DFT results

Calculations on α-molybdic oxide (Pnma) with PBE+D3 (remark: D3 may have made this false) yield a volume of 13.1 Å^3/atom. As measured, it has a volume of 12.69 Å³/atom (diffraction).